First-principles data

crystal, symmetry, case, method, result, experiment
CoAg, R3̄m, ↑↓↑↓ spin stacking of (112̄0) planes, PBEsol, crystal density 10.17 g/cc; ⟨dNN⟩ 2.616 angstrom, -
ordered Ta₀.₅Nb₀.₅Re, C2/m, -, r2SCAN, density of states within about 0.2 eV of the Fermi energy 0.513 states/eV per atom; mean magnitude of the group velocity on the Fermi surface 6.560 10⁵ m/s, -
stannite-type Cu₂FeGeSe₄, -, lattice parameters set to Cu₂FeSnSe₄ values, r²SCAN+rVV10, net spin moment 0.0 μ_B/atom, -
B20 MnSi, -, -, LDA, density of states within about 0.2 eV of the Fermi energy 0.682 states/eV per atom; spin polarization near EF -40.25 %; largest local magnetic moment (spin contribution) 1.101 μB, "ordered moment 0.4 μB (B20, for Mn, approximate, low-temperature helical phase)"
Ru2MoCN2, P3m1, -, PBEsol, formation energy per atom 0.3 eV per atom, -
Mn3FePt12, P4/mmm, -, PBEsol, net spin moment 1.1 μ_B/atom, -
Na3VO4, I-42m, +0.8% biaxial strain in the (001) plane, PBE, calculated bandgap 3.8 eV, -
AsGa₂AlSb₄, P4̄m2, -, PBEsol, calculated bandgap 0.0 eV, -
Sn₂Ge₃SiN₈, Cm, "(001) biaxial strain, ε = +1.5%", PET-OMAD-S (machine-learned potential), volume 11 Å^3/atom, -
MnPS₃, C2/m, -, HSE03, calculated bandgap 2.4 eV, "optical gap 2.94 eV (with localised transitions between d levels at lower energies, at 5 K)"
GeF₂, Pnma, "(001) biaxial strain, ε = -0.75%", revPBE+D3(BJ), calculated bandgap 4.2 eV, -
orthorhombic SiS₂, -, -, PBE+D3(BJ), volume 24 Å^3/atom, volume 24.96 Å³/atom (diffraction)